DFT results

We ran hybrid DFT (HSE06) on the (110) surface plane of fcc RuH (8.4 Å thick film) and found that its WF is 4.2 eV.

We ran DFT (r2SCAN) on a neutral In vacancy (site 1 of 4) in In2GaP2As in Pm (24-atom cell, from the pure elements) (remark: doubtful) and found that its defect formation enthalpy ΔH_f is 4.3 eV.

When the (100) surface plane of Pt₄Pd₄Bi in I4/mmm, tetragonal (4.2 Å thick film) is calculated with DFT (r2SCAN), the WF is 4.9 eV.

We ran DFT (LDA) on the Ti(As) defect in a sheet of InAsS₃ (1 of 4 replaced) (remark: doubtful) and found that its WF is 5.4 eV.

We ran DFT (LDA) on As substituting for S in K2Li2SSe in P4mm (1 in 4) (remark: doubtful: it includes the strain energy of another functional's geometry) and found that its energy of substitution is 3.4 eV.

We ran DFT (r2SCAN) on K2OsBr6 in Fm-3m and found that its average DOS within approximately ±0.4 eV of the Fermi level is 0.392 states/eV per atom, its degree of spin polarisation around E_F is -99.22 % and its maximum local spin moment is 1.520 μ_B.

When the Si(Sb) defect in half-Heusler ErNiSb in F-43m, cubic (1 of 8 replaced) is calculated with DFT (r2SCAN), the average DOS within approximately ±0.4 eV of the Fermi level is 0.507 states/eV per atom, the degree of spin polarisation around E_F is -47.69 %, the total magnetic moment per cell is 24.09 μ_B and the maximum local spin moment is 2.952 μ_B.

When the K(Ba) defect (site 1 of 2) in Ba₃LaTe₄ in Cmmm, orthorhombic (1 of 12 replaced) is calculated with PET-MAD-S 1.6 (machine-learned potential), the energy of substitution is 0.3 eV.

We ran DFT (r2SCAN) on the neutral v(C) defect (site 6 of 8) in Zr₃Ta₅C₈ in Cm, monoclinic (48-atom simulation cell) and found that its mean outward NN displacement Δr around the defect is 0.115 angstrom and its largest displacement of a host atom is 0.157 angstrom.

When the (100) surface plane of TiNi₂Al₅ in I4/mmm, tetragonal (7.8 Å thick film) is calculated with HSE12s, the calculated E_g is 0.0 eV.

When HfCuSiAs (P4/nmm) is measured, a = 3.634, c = 9.601 Å. We ran DFT (r2SCAN) on HfCuSiAs in P4/nmm, tetragonal and found that its a is 3.622 angstrom, its c lattice constant is 9.676 angstrom, its density is 9.028 g/cm³, its mean nearest-neighbour distance is 2.579 angstrom and its shortest interatomic contact is 2.505 angstrom.

When Mg substituting for Ca in Ca2PtAl3 in R-3m (25% Mg) is calculated with HSE12s, the average DOS within approximately ±0.4 eV of the Fermi level is 0.348 states/eV per atom.

When Ba₂GeAs₂ in P2₁/c, monoclinic is calculated with HSEsol, the absorption edge at α = 10 μm⁻¹ is 1.636 eV, the reflectance (589 nm) is 35.48 %, the n at 589 nm is 3.675, the k (589 nm) is 0.963, the n at 193 nm is 1.508 and the k (193 nm) is 1.982.

When MgZnTe₂ in Pna2₁, orthorhombic is calculated with DFT (r2SCAN), the ΔE_f is -0.8 eV atom⁻¹.

When the Ga(Sn) defect in a sheet of Sn₂HfF₈ (1 of 8 replaced) is calculated with BLYP (remark: doubtful: it includes the strain energy of another functional's geometry), the energy of substitution is 1.3 eV.

When a neutral W vacancy (11-fold site) in W3B in Cmcm (24-atom cell, B-rich) is calculated with BLYP (remark: doubtful: it includes the strain energy of another functional's geometry), the defect formation enthalpy ΔH_f is 1.4 eV.

We ran hybrid DFT (HSE06) on the (11-20) surface plane of NaZr₂AsTe₂ in R-3m, rhombohedral (4.0 Å thick film) (remark: doubtful: this k-mesh is coarse for a metal) and found that its conduction band minimum below the vacuum level is 4.0 eV.

We ran DFT (PBEsol) on the Mo(Ti) defect (site 2 of 2) in Ni3Ti-type TiPd₃ (1 of 12 replaced) and found that its average DOS within approximately ±0.4 eV of the Fermi level is 0.605 states/eV per atom.

We ran DFT (r2SCAN) on the Pb(Ag) defect in K₂AgCuTe₂ in P-6m2, hexagonal (1 of 4 replaced) and found that its a is 4.671 angstrom, its c lattice constant is 10.14 angstrom, its average distance from the impurity site to the 3 nearest atoms is 2.986 angstrom and its lattice volume change on a per-atom basis is 4.869 %.

When the neutral v(Hg) defect in Tl₂HgSiTe₄ in I-42m, tetragonal (32 atoms per supercell, pure elements as reference) is calculated with DFT (LDA) (remark: doubtful: it includes the strain energy of another functional's geometry), the defect formation enthalpy ΔH_f is 1.7 eV.

We ran DFT (PBEsol) on Ta₄Mo₃Ir in Pmmm, orthorhombic and found that its average DOS within approximately ±0.4 eV of the Fermi level is 0.535 states/eV per atom.

When the (10-10) surface of Hf5In in P-62m (18.8 Å film) is calculated with DFT (r2SCAN), the average DOS within approximately ±0.2 eV of the Fermi level is 0.849 states/eV per atom.

When KLiCu₂Br₄ in I222, orthorhombic is calculated with GW (G₀W₀@r2SCAN), the calculated direct gap E_g,dir is 4.498 eV.

When a neutral Zr-on-Nb antisite (site 2 of 2) in ZrNb2N3 in R32 (48-atom cell, from the pure elements) is calculated with SCAN+rVV10 (remark: doubtful: it includes the strain energy of another functional's geometry), the defect formation enthalpy ΔH_f is -1.2 eV.